Simulation summary

Task: estimate the PBEsol result for Cs₂Sr₂AsSb [P4mm] (remark: doubtful).
Answer: direction-averaged optical dielectric constant 6.390 and orientationally averaged refractive index in the long-wavelength limit 2.528

Task: estimate the PBEsol result for Be₄S₃O [Amm2].
Answer: direction-averaged optical dielectric constant 5.025 and orientationally averaged refractive index in the long-wavelength limit 2.242

Task: estimate the PBEsol result for Mg₄SiGeO₈ [I4̄].
Answer: direction-averaged optical dielectric constant 2.962, orientationally averaged refractive index in the long-wavelength limit 1.721 and extraordinary minus ordinary refractive index -0.013

Q: What does PBEsol give for potassium platinum sulfide (K₂PtS₂) [Cmc2₁]?
A: The direction-averaged optical dielectric constant is 5.413 and the orientationally averaged refractive index in the long-wavelength limit is 2.327.

Q: What does r2SCAN give for CuAu-ordered CuAlS₂?
A: The direction-averaged optical dielectric constant is 5.945 and the orientationally averaged refractive index in the long-wavelength limit is 2.438.
Experiment gives CuAlS2 (chalcopyrite, I-42d) a refractive index of 2.4.

Task: estimate the PBEsol result for rock-salt PbTe (uniaxially strained by +0.75% along [110]) (remark: doubtful).
Answer: direction-averaged optical dielectric constant 30.20 and orientationally averaged refractive index in the long-wavelength limit 5.496
As measured, unstrained PbTe (Fm-3m) has an electronic permittivity of 32.8 and a refractive index of 5.64.

Task: estimate the AK13 result for LiBC₄As₄ [P4̄3m].
Answer: direction-averaged optical dielectric constant 2.916, orientationally averaged refractive index in the long-wavelength limit 1.708 and extraordinary minus ordinary refractive index 0.000

Task: estimate the r2SCAN result for Zn₂Ge₂PAs₃ [C2] (remark: doubtful).
Answer: direction-averaged optical dielectric constant 12.59 and orientationally averaged refractive index in the long-wavelength limit 3.548

Q: What does r2SCAN give for LaNbSe4 [P2/c] (remark: doubtful)?
A: The direction-averaged optical dielectric constant is 11.23 and the orientationally averaged refractive index in the long-wavelength limit is 3.351.

Q: What does EV93 give for strontium scandium sulfide (SrSc₂S₄) [I422]?
A: The direction-averaged optical dielectric constant is 4.944, the orientationally averaged refractive index in the long-wavelength limit is 2.223 and the extraordinary minus ordinary refractive index is 0.247.

Task: estimate the PBEsol result for K₂NaLiZn₂Te₄ [C222].
Answer: direction-averaged optical dielectric constant 6.473 and orientationally averaged refractive index in the long-wavelength limit 2.544

Task: estimate the PBEsol result for Ca₂InPN₄ [Pmn2₁] (remark: doubtful).
Answer: direction-averaged optical dielectric constant 5.740 and orientationally averaged refractive index in the long-wavelength limit 2.396

Q: What does PBEsol give for CsRbPb2I6 [Pmn21]?
A: The direction-averaged optical dielectric constant is 5.066 and the orientationally averaged refractive index in the long-wavelength limit is 2.251.

Q: What does PBEsol give for calcium indium gallium telluride (Ca₂In₃GaTe₈) [Pm] (remark: doubtful)?
A: The direction-averaged optical dielectric constant is 11.50 and the orientationally averaged refractive index in the long-wavelength limit is 3.391.

Q: What does r2SCAN+D4 give for Ca₄BiSeSI [I4̄m2]?
A: The direction-averaged optical dielectric constant is 6.222 and the orientationally averaged refractive index in the long-wavelength limit is 2.494.

Q: What does PBEsol give for TaNb₃N₄O₄ [Cm]?
A: The direction-averaged optical dielectric constant is 8.684 and the orientationally averaged refractive index in the long-wavelength limit is 2.947.

Task: estimate the r2SCAN result for NaTlSeTe [I2₁2₁2₁] (remark: doubtful).
Answer: direction-averaged optical dielectric constant 6.789 and orientationally averaged refractive index in the long-wavelength limit 2.606

Task: estimate the PBEsol result for rubidium potassium gold phosphide (RbKAu₄P₂) [I4̄] (remark: doubtful).
Answer: direction-averaged optical dielectric constant 13.12 and orientationally averaged refractive index in the long-wavelength limit 3.622

Q: What does PBEsol give for indium telluride (In₂Te₅) [I4/m] (remark: doubtful)?
A: The direction-averaged optical dielectric constant is 16.13 and the orientationally averaged refractive index in the long-wavelength limit is 4.017.

Q: What does PBEsol give for Cs₂GeF₂Cl₄ [I4/mmm] (P = 2 GPa)?
A: The direction-averaged optical dielectric constant is 2.895, the orientationally averaged refractive index in the long-wavelength limit is 1.702 and the extraordinary minus ordinary refractive index is -0.077.

Task: estimate the r2SCAN result for SrInAlTe4 [P4/nbm].
Answer: direction-averaged optical dielectric constant 7.256 and orientationally averaged refractive index in the long-wavelength limit 2.694

Task: estimate the PBEsol result for InBN₂ [P4̄m2] (P = 1.5 GPa) (remark: doubtful).
Answer: direction-averaged optical dielectric constant 8.203 and orientationally averaged refractive index in the long-wavelength limit 2.864

Task: estimate the r2SCAN+D3(BJ) result for magnesium indium tin oxide (MgIn₂SnO₆) [R3] (uniaxially strained by -0.5% along [11̄00]).
Answer: direction-averaged optical dielectric constant 4.009 and orientationally averaged refractive index in the long-wavelength limit 2.002

Q: What does r2SCAN give for rubidium lutetium chloride (Rb₃LuCl₆) [R3̄]?
A: The direction-averaged optical dielectric constant is 2.377, the orientationally averaged refractive index in the long-wavelength limit is 1.542 and the extraordinary minus ordinary refractive index is 0.005.